Benchmark for Na3H5Se4O16 (P-1)

### Volume
| source | value | notes |
|---|---|---|
| r2SCAN | 12.49 Å³/atom | calculated |
| measured | 12.28 Å³/atom | diffraction |